DFT results

FeCoNi(112̄0) [P3m1] (thickness t = 6.2 Å) was studied in DFT (r2SCAN), where its net magnetic moment equals 1.84 μB/atom.
ordered Ga₀.₅Al₀.₅As₀.₂₅P₀.₇₅ [Fmm2] was studied in PW91, where its energy of mixing from GaAlAs2 and GaAlP2 in the P-4m2 structure equals 4.074 meV/atom.
ordered Ga₀.₆Al₀.₄As₀.₂Sb₀.₈ [Cm] was studied in PET-OMAD-S (machine-learned potential) (remark: without LO-TO splitting), where its highest zone-center phonon frequency equals 329 cm-1.
Within SevenNet-0 (machine-learned potential), a neutral O vacancy (next to 3 Ga and 1 Zn) in ordered ZnIn₀.₅Ga₁.₅O₄ [R3̄m] (28-atom simulation cell, with respect to the elemental phases) is found to have a formation energy of 5.23 eV.
Within DFT (PBE), the (11-20) surface of CdScInO4 [R3m] (3.5 Å film) is found to have a mean distance to the nearest neighbour of 2.061 Å, a distance between the film's outermost nuclei of 2.520 Å and a shortest distance between two atoms of 1.940 Å.
Within DFT (PBE), MnFePtNi₉ [P4mm] is found to have a volume of 11.6 Å³/atom.
Within DFT (PBE), Li2Sr2Mg2O5 [P-3m1] is found to have a lattice constant a of 3.343 Å and a lattice constant c of 13.70 Å.
Within PBE+D4, ordered AlP₀.₅As₀.₅ [R3m] is found to have a volume of 21.5 Å³/atom.
Within DFT (PBEsol), a neutral Ga vacancy (site 1 of 2) in defect chalcopyrite mercury gallium selenide (simulation box of 35 atoms) is found to have a calculated widest gap near the Fermi level of 0.462 eV and a calculated gap between filled and empty levels of 0.000 eV. In the lab, undoped HgGa2Se4 (I-4) shows a band gap of 1.95 eV (single crystal, photoelectric measurements).
epsilon-AuSn₂ was studied in DFT (PBE), where its volume equals 25.5 Å³/atom. Experiment gives it a volume of 23.88 Å³/atom (diffraction).
h-TiAl₂(010) (thickness t = 18.1 Å) was studied in PET-MAD-S 1.6 (machine-learned potential), where its surface energy equals 1.70 J/m2.
Within DFT (PBE), CuAlAsI [I212121] is found to have a formation energy of -0.20 eV/atom.
TiCu(112̄0) [P6̄m2] (thickness t = 5.3 Å) was studied in DFT (PBEsol), where its work function equals 3.35 eV.
orthorhombic Ag₃Sn(001) (thickness t = 10.5 Å) was studied in DFT (PBE), where its work function equals 4.35 eV.
Within rev-vdW-DF2, a neutral Sb vacancy (next to 4 Se and 2 Te) in BiSb₃Se₃Te₃ [P1] (simulation box of 30 atoms) is found to have a calculated widest gap near the Fermi level of 0.218 eV and a calculated gap between filled and empty levels of 0.000 eV.
Within DFT (PBEsol), a neutral Si vacancy (site 8 of 8) in GeSi8C3 [P3m1] (36-atom cell) is found to have a density of states within about 0.4 eV of the Fermi level of 0.202 states/eV per atom.